First-principles data

| compound | space group | case | method | remark | result | measured |
|---|---|---|---|---|---|---|
| ordered RuGe<sub>0.25</sub>Si<sub>0.75</sub> | R3, #146 | - | MACE-MPA-0 (machine-learned potential) | - | B<sub>0</sub> 171 GPa | - |
| Cd2HfZrO6 | P4/mmm | - | SevenNet-l3i5 (machine-learned potential) | - | volume 14.1 Å³ per atom | - |
| ordered Mg<sub>0.5</sub>Zn<sub>0.5</sub>Te | P3m1, #156 | - | r2SCAN | - | lowest q = 0 optical phonon frequency ν<sub>opt</sub> (minus sign if imaginary) 41.35 1/cm | - |
| wolframite nickel tungstate | - | under biaxial strain of -2% in the (100) plane | PBE | - | magnetization M 0.33 μB per atom | - |
| GeBi2Sb2Te7 | P3m1 | - | r²SCAN+rVV10+SOC | - | E<sub>form</sub> -0.13 eV/atom | - |
| InS | I4/mcm | - | PBEsol | - | mass per unit volume 5.100 g/cm3; average nearest-neighbour interatomic distance 2.682 Å; lattice constant a 7.655 Å; lattice constant c 6.528 Å; average S-site bond length (2 nearest neighbors) 2.489 Å | InS (orthorhombic, Pnnm): density 5.2 g/cm³ (298 K) |
| CuAu-ordered Ga<sub>0.5</sub>Al<sub>0.5</sub>N | P-4m2, #115 | - | LDA | - | E<sub>form</sub> -1.28 eV/atom | - |
| HfAg<sub>3</sub> | Pm-3m, #221 | - | LDA | - | B<sub>0</sub> 137 GPa | - |
| fcc aluminum | - | under biaxial strain of -3.6% in the (110) plane | LDA | - | N(E<sub>F</sub>) 0.394 states/eV per atom; average electron speed at the Fermi level 14.73 10⁵ m/s | - |
| Bi<sub>3</sub>Sb | Pm, #6 | uniaxially strained by +1.5% along [001] | MACE-MPA-0 (machine-learned potential) | - | volume 36.2 Å³ per atom | - |
| CoRuGeSi | Pmm2, #25 | in the unit cell of CoNiGeSi | rev-vdW-DF2 | doubtful: it relaxed to a cell whose proportions differ from the given one's by over 8% | DOS near E<sub>F</sub> (about ±0.2 eV) 0.884 states/eV per atom; average electron speed at the Fermi level 2.111 10⁵ m/s; largest local spin magnetic moment μ<sub>spin</sub> 0.000 μ_B | - |
| BaCa2Bi2 | P-3m1 | - | LAK | - | directional harmonic mean hole mass ⟨1/m<sub>h</sub>*⟩⁻¹ 0.331 m_e | - |
| ordered Sn<sub>0.25</sub>Si<sub>0.75</sub>C | P-43m, #215 | uniaxially strained by -1% along [111] | PET-MAD-S 1.6 (machine-learned potential) | without LO-TO splitting | highest-frequency Γ mode without LO–TO splitting 835 1/cm | - |
| Ba2ZrSnO6 | P4/mmm | -1.5% uniaxial strain along [001] | PBEsol | - | lowest q = 0 optical phonon frequency ν<sub>opt</sub> (minus sign if imaginary) 84.46 1/cm; relative permittivity ε<sub>r</sub> (electronic contribution, averaged over directions) 4.749; direction-averaged n(0) 2.179; signed birefringence (n<sub>ε</sub> − n<sub>ω</sub>) 0.005 | - |
| ordered AlSe<sub>0.5</sub>S<sub>0.5</sub> | P-6m2, #187 | - | PBE+D3 | - | directional harmonic mean hole mass ⟨1/m<sub>h</sub>*⟩⁻¹ 0.546 m_e | - |
| Co<sub>3</sub>Pt<sub>2</sub>Pd<sub>2</sub> | I4/mmm, #139 | - | PBEsol | - | magnetization M 0.91 μB per atom | - |
| zirconium silicate (ZrSiO<sub>4</sub>) | Cmmm, #65 | - | HSE06@PBE | - | calculated band gap E<sub>g</sub> 3.35 eV | ZrSiO4 (amorphous): band gap 6.0 eV |
| platinum digermanide (PtGe<sub>2</sub>) | Cmce, #64 | - | PBEsol | - | E<sub>form</sub> -0.34 eV/atom | - |
| tetragonal lead titanate | P4mm, #99 | - | RPBE | - | calculated min. direct gap 2.408 eV | - |
| TiTa<sub>2</sub>Nb<sub>3</sub>N<sub>6</sub> | P3m1, #156 | - | PET-MAD-S 1.6 (machine-learned potential) | - | Hill shear modulus 217.7 GPa; aggregate Young's modulus Y (VRH) 511.3 GPa; elastic tensor component C<sub>11</sub> 532.1 GPa; elastic tensor component C<sub>12</sub> 123.6 GPa; elastic tensor component C<sub>13</sub> 89.25 GPa; elastic tensor component C<sub>33</sub> 696.8 GPa | - |
| Ti<sub>3</sub>Ag | Pm-3m, #221 | under biaxial strain of -2% in the (001) plane | PET-OMat-S (machine-learned potential) | - | volume 16.9 Å³ per atom | unstrained Ti3Ag (P4/mmm): volume 17.31 Å³/atom (diffraction) |
| K4HgP2 | R-3m | - | PBEsol | - | volume 34.9 Å³ per atom | volume 35.78 Å³/atom (diffraction) |
| zinc blende cadmium telluride | - | - | MS2 | doubtful: it includes the strain energy of another functional's geometry | energy difference ΔE with respect to the wurtzite phase -3.18 meV/atom | - |
| ordered PbTi<sub>0.5</sub>Hf<sub>0.5</sub>O<sub>3</sub> | Pmm2, #25 | under biaxial strain of -2% in the (001) plane | PET-OMat-S (machine-learned potential) | - | E(ε) − E(0) 4.768 meV/atom; mean in-plane normal stress in the tension-positive convention -2.214 GPa | - |
| CdZn<sub>2</sub>Ga<sub>2</sub>O<sub>6</sub> | R3m, #160 | - | r2SCAN | doubtful: it includes the strain energy of another functional's geometry | E<sub>form</sub> -1.67 eV/atom | - |
| Li4In2GaAs | R-3m | +0.8% uniaxial strain along [11-20] | SevenNet-0 (machine-learned potential) | - | E(ε) − E(0) -0.191 meV/atom; σ (uniaxial, tension positive) -0.299 GPa | - |
| copper (Cu) | Fm-3m, #225 | - | PBEsol | - | DOS near E<sub>F</sub> (about ±0.2 eV) 0.296 states/eV per atom; average electron speed at the Fermi level 10.98 10⁵ m/s; Hill shear modulus 58.77 GPa; aggregate Young's modulus Y (VRH) 157.6 GPa; elastic tensor component C<sub>11</sub> 205.3 GPa; elastic tensor component C<sub>12</sub> 145.4 GPa | shear modulus 45 GPa (291 K), Young's modulus 124 GPa (fcc), C11 168.3 GPa (fcc), C12 121 GPa (single crystal, 300 K) |
| ScFeO3 | R-3 | - | PBEsol | - | largest local spin magnetic moment μ<sub>spin</sub> 3.968 μ_B | ScFeO3 (R3c): ordered moment 3.71 μB (for Fe, roughly, at 5 K) |
| B2 AgY | - | - | rSCAN | - | volume 23.8 Å³ per atom | volume 23.70 Å³/atom (diffraction) |
| CoAgCu | P3m1, #156 | - | EAM (force field) | - | elastic tensor component C<sub>44</sub> 33.84 GPa | - |
| lithium iron nitride (Li<sub>3</sub>FeN<sub>2</sub>) | Ibam, #72 | at 12 GPa | LDA (VWN) | - | magnetization M 0.02 μB per atom | - |
| inverse perovskite Sc<sub>3</sub>InN | - | - | LDA | - | DOS near E<sub>F</sub> (about ±0.2 eV) 0.438 states/eV per atom | - |